Computed values

Ru₂FeAl in P4/mmm | r²SCAN | calculated band gap 0.00 eV
NaSr₂LaFe₂Os₂O₁₂ in P4/mmm | r2SCAN+U | shear modulus 93 GPa | Young's modulus 239 GPa
CrSeBr in F-43m | HSE06 | calculated least direct gap 2.38 eV
GaSiAsO₅ in P1 | r2SCAN+rVV10 | volume 13.0 Å³ per atom
K₁₃Cu₁₅Te₁₄ in P3 | HSE06+D3 | formation energy -0.65 eV per atom
YTi₄N₅ in P3 | r²SCAN | density 5.28 g/cm³ | energy above competing phases 91 meV/atom | cohesive energy 6.53 eV/atom | states at Fermi level 0.31 per eV per atom
CuFeRh₂O₅ in Cmc2₁ | r2SCAN+U | formation energy -1.08 eV per atom
Zn₂FeScO₅ in Pbam | r2SCAN+U | density 4.98 g/cm³ | energy above competing phases 15 meV/atom
CuBe₂GaSe₄ in I4̄ | r²SCAN | formation energy -0.74 eV per atom
CrMoF₇ in C2 | r2SCAN+U+rVV10 | net magnetic moment 0.00 μB per atom
Zn₅O₄ in Cm | r²SCAN | net magnetic moment 0.00 μB per atom
BaMgMoO5 in P-1 | r²SCAN | density 4.52 g/cm³ | energy above competing phases 71 meV/atom | cohesive energy 5.69 eV/atom
Hf₂Si₃Bi₂ in P2₁/c | r2SCAN+rVV10 | formation energy -0.41 eV per atom
MgOs₂O₆(0001) surface in R3 | r²SCAN (remark: may be polar) | surface energy 1.37 J/m²
V₈ReGe(101) surface in P2/m | PBEsol | surface energy 2.88 J/m²
Cu₂ZnFeAl₃Te₈ in P4̄2₁m | HSE06 | calculated least direct gap 1.22 eV
gadolinium pyrosilicate(010) surface in P2₁/c | r²SCAN | surface energy 0.90 J/m²
Nb₂V₅Cu₃ in P3̄m1 | r²SCAN | formation energy 0.03 eV per atom
Co₄Pd in I4/m | r2SCAN+rVV10 | net magnetic moment 1.57 μB per atom
CsRbPbSn in C2/c | r2SCAN+rVV10 | formation energy -0.38 eV per atom
AgSiF₆(110) surface in P1̄ | r²SCAN | ionization potential 9.51 eV
BiRuO₄(110) surface in C2 | r2SCAN+rVV10 | surface energy 0.85 J/m²
HoCr2O5 in P-1 | r2SCAN+U | bulk modulus 165 GPa
LaVO4 in P6222 | r²SCAN | volume 17.9 Å³ per atom [lab value: LaVO4 (P21/c): volume = 13.91 Å³/atom (diffraction)]